We ran HSE06+D3 on trigonal LuW2SiS7 (P312) and found that its average volume per atom is 20 Å3/atom.

When trigonal CdSb2O6 (P-31m) is calculated with r²SCAN, the average volume per atom is 13 Å3/atom.

We ran revTPSS on full-Heusler ScAu2Al and found that its average volume per atom is 17 Å3/atom.

When orthorhombic Ca3Zn2Ge3 (Cmcm) is calculated with r²SCAN, the average volume per atom is 21 Å3/atom.

When orthorhombic platinum diphosphide (PtP2) (Pnnm) is calculated with r²SCAN, the average volume per atom is 16 Å3/atom. In the lab, PtP2 (Pa-3) shows a volume of 15.40 Å³/atom (diffraction).

We ran GGA-PBEsol on cubic TlTaO3 (Fd-3m) and found that its average volume per atom is 15 Å3/atom.

We ran r²SCAN on rhombohedral BaPbHfTiO6 (R3m) and found that its average volume per atom is 14 Å3/atom.

When orthorhombic Mo19Si5B16 (Pmm2) is calculated with r²SCAN, the average volume per atom is 11 Å3/atom.

When monoclinic RbLi2Bi2SbTe3Se3 (C2/m) is calculated with r2SCAN+rVV10, the average volume per atom is 32 Å3/atom.

When trigonal Hf20C16Sb8I (P-3m1) is calculated with r2SCAN+rVV10, the average volume per atom is 18 Å3/atom.

We ran HSE on triclinic Sr7Pd8AuF48 (P-1) and found that its average volume per atom is 16 Å3/atom.

We ran r²SCAN on cubic VFe2Zn (Fm-3m) and found that its average volume per atom is 13 Å3/atom.

We ran GGA-PBEsol on monoclinic TiCr4As3S (C2/m) and found that its average volume per atom is 14 Å3/atom.

When tetragonal Li4Cu2SbAsS8 (P-4) is calculated with r²SCAN, the average volume per atom is 20 Å3/atom.

We ran r2SCAN+rVV10 on monoclinic RhIr2S4 (C2/m) and found that its average volume per atom is 16 Å3/atom.

When orthorhombic Na2CdTe2 (Cmc21) is calculated with r2SCAN+rVV10, the average volume per atom is 29 Å3/atom.